How well do first-principles methods describe Cu2CdSiS4 (Pmn21)?

Density
- calculated, DFT-r2SCAN: 4.3 g/cm³
- calculated, r²SCANh: 4.29 g/cm³
- calculated, HSE06+D3: 4.41 g/cm³
- calculated, r²SCAN+rVV10: 4.35 g/cm³
- calculated, DFT-HSE06: 4.22 g/cm³
- calculated, DFT-PBE: 4.19 g/cm³
- measured: 4.258 g/cm³ (wurtz-stannite, 300 K, X-ray)

Volume
- calculated, optB86b-vdW: 19.19 Å³/atom
- calculated, DFT-r2SCAN: 19.11 Å³/atom
- calculated, PBE0: 19.45 Å³/atom
- calculated, BEEF-vdW: 20.02 Å³/atom
- calculated, vdW-DF3-opt2: 19.16 Å³/atom
- calculated, r²SCAN+D3(BJ)-ATM: 18.88 Å³/atom
- calculated, DFT (LDA): 18.09 Å³/atom
- calculated, r²SCAN-L: 19.25 Å³/atom
- calculated, rVV10: 19.84 Å³/atom
- calculated, DFT-HSE06: 19.49 Å³/atom
- calculated, DFT-PBE: 19.59 Å³/atom
- calculated, SevenNet-l3i5 (machine-learned potential): 19.54 Å³/atom
- calculated, DFT-PBEsol: 18.65 Å³/atom
- calculated, SevenNet-0 (machine-learned potential): 19.58 Å³/atom
- measured: 19.24 Å³/atom (diffraction)

Band gap
- calculated, DD-RSH-CAM with spin-orbit coupling, on the r²SCAN structure: 3.00 eV
- calculated, RPBE: 0.90 eV
- calculated, PBE0: 3.03 eV
- calculated, DFT (LDA): 0.97 eV
- calculated, r²SCAN0: 3.33 eV
- calculated, rev-vdW-DF2: 0.98 eV
- calculated, PBEsol+D3(BJ): 0.95 eV
- calculated, DFT-PBEsol: 1.07 eV
- calculated, HLE16: 2.35 eV
- calculated, B3LYP: 2.45 eV
- calculated, TASK, on the r²SCAN structure: 2.18 eV
- calculated, DFT-PBE: 0.95 eV
- calculated, vdW-DF2: 0.55 eV
- calculated, DFT-HSE06: 2.34 eV
- measured: 2.45 eV (orthorhombic)
- measured: 2.52 eV (optical gap, at an unstated temperature, by diffuse reflectance spectroscopy)